Simulation summary

Task: estimate the r²SCAN+rVV10 result for Mg2CdN2 (space group P-3m1).
Answer: volume 12 Å3/atom

Task: estimate the DFT-r2SCAN result for BaSr4Zn2TiN6 (space group P4/nmm).
Answer: volume 18 Å3/atom

Q: What does rev-vdW-DF2 give for CsLiO (space group P4/nmm)?
A: The volume is 18 Å3/atom.

Q: What does DFT-r2SCAN give for ScTi3C4 (space group R-3m)?
A: The volume is 11 Å3/atom.

Q: What does DFT-r2SCAN give for RuZn2H6 (space group Fm-3m)?
A: The volume is 7 Å3/atom.

Q: What does r²SCAN+U give for Pb2TiO4 (space group P4_2/mbc)?
A: The volume is 16 Å3/atom.

Task: estimate the DFT-r2SCAN result for Zr3Ti3Mo4Te3Se7S10 (space group P3).
Answer: volume 24 Å3/atom

Q: What does HSE06+D3 give for Rb2LiAlAs2 (space group Ibam)?
A: The volume is 25 Å3/atom.

Q: What does DFT-r2SCAN give for KBaBi2Nb3O12 (space group Cm)?
A: The volume is 14 Å3/atom.

Task: estimate the DFT-r2SCAN result for Ga2Cr11S16 (space group C2/m).
Answer: volume 18 Å3/atom

Q: What does DFT-r2SCAN give for HfSi (space group Cmcm)?
A: The volume is 17 Å3/atom.
Experiment gives HfSi (Pnma) a volume of 16.97 Å³/atom (diffraction).

Q: What does DFT-r2SCAN give for Ga2GeO5 (space group C2/c)?
A: The volume is 10 Å3/atom.